GGA-PBEsol run on orthorhombic O6Pb2TiZr in Amm2, +2.25% equibiaxial strain in (001) finished: cell volume per atom = 14 Å³ per atom
PET-OMAD-S (machine-learned potential) run on trigonal Hg4SSeTe2 in P3m1 finished: min. optical phonon freq. at Γ (imag. as negative) = 10.75 1/cm
GGA-PBE run on monoclinic CHf2N in C2, +1.5% equibiaxial strain in (001) finished: a-axis length = 5.719 angstrom, lattice constant b = 9.905 angstrom, c = 5.601 angstrom, crystal density = 12.79 g/cm^3, mean nearest-neighbour distance = 2.301 angstrom, shortest C–neighbor distance in the first coordination shell = 2.293 angstrom
SevenNet-0 (machine-learned potential) run on rhombohedral Fe2GeMn in R-3m finished: cell volume per atom = 12 Å³ per atom
GGA-PBEsol run on tetragonal NiPtScSi2 in I4mm finished: electronic density of states near the Fermi level (within about 0.2 eV) = 0.476 states/eV per atom
r²SCAN run on Ge5Si11 in Pm, +1% biaxial strain in the (001) plane finished: a-axis length = 6.807 angstrom, lattice constant b = 3.936 angstrom, c = 12.86 angstrom, crystal density = 3.291 g/cm^3, mean nearest-neighbour distance = 2.379 angstrom, shortest Ge–neighbor distance in the first coordination shell = 2.386 angstrom
GGA-PBE run on orthorhombic Mg5O6Zn in Cmmm finished: theoretical Eg (direct) = 3.927 eV
rev-vdW-DF2 run on 2H-CuO2Sc in P6_3/mmc finished: cell volume per atom = 13 Å³ per atom [expt.: volume 12.78 Å³/atom (11 K, diffraction)]
GGA-PBE run on tetragonal O6PbSrTi2 in P4/mmm, keeping the SrPbSn2O6 lattice finished: theoretical band-gap energy = 1.6 eV [expt.: Pb0.5Sr0.5TiO3 (alloy): optical gap 3.55 eV (film)]
GGA-PBE run on cubic Ba2LaNbO6 in Fm-3m, keeping the Ba2YNbO6 lattice finished: G_Hill = 63.86 GPa, polycrystalline Young's modulus (Hill) = 170.6 GPa, elastic stiffness constant C11 = 333.4 GPa, elastic stiffness constant C12 = 92.99 GPa, elastic stiffness constant C44 = 40.62 GPa
r²SCAN run on monoclinic Hf2O8TiV in Cm finished: cell volume per atom = 13 Å³ per atom
HSE run on tetragonal LaMgO4Sc in I4mm finished: theoretical Eg (direct) = 4.501 eV
GGA-PBE run on KH2PO3S in Cm, +2% biaxial strain in the (100) plane finished: electron band mass = 0.46 m_0
GGA-PBE run on simple cubic Bi (remark: doubtful) finished: mean magnitude of the group velocity on the Fermi surface = 15.90 10⁵ m/s
HSEsol run on cubic O6Pb2ScTa (remark: doubtful: the step to a band edge, which was taken from another method's bands, may not hold here) finished: theoretical band-gap energy = 4.0 eV
rSCAN run on Cr3Si-type Nb3Si, at 6 GPa finished: electronic density of states near the Fermi level (within about 0.2 eV) = 1.227 states/eV per atom